Calculated properties

In the lab, undoped GaCuO2 (R-3m) shows a band gap of 2.55 eV (powder, optical absorption). HSE06 predicts that a Nb substitutional on Ga (Nb_Ga) in α-GaCuO₂ (14.3% Nb) has a calculated largest spacing between adjacent energy levels near the Fermi level of 1.774 eV and a calculated ε(lowest unoccupied) − ε(highest occupied) of 0.573 eV.

AM05 predicts that InPdZrLi (F-43m) has a calculated largest spacing between adjacent energy levels near the Fermi level of 0.634 eV and a calculated ε(lowest unoccupied) − ε(highest occupied) of 0.634 eV.

r2SCAN0 predicts that neutral interstitial Ar (Arᵢ) in PtSrPoO₆ (P312) (27-atom cell) has a calculated largest spacing between adjacent energy levels near the Fermi level of 3.076 eV and a calculated ε(lowest unoccupied) − ε(highest occupied) of 3.076 eV.

SOGGA gives neutral S on the Se site (S_Se) (next to 3 Cd and 1 Zn) in Zn₅Cd₃S₅Se₃ (P1) (32-atom cell) a calculated largest spacing between adjacent energy levels near the Fermi level of 1.097 eV and a calculated ε(lowest unoccupied) − ε(highest occupied) of 1.097 eV.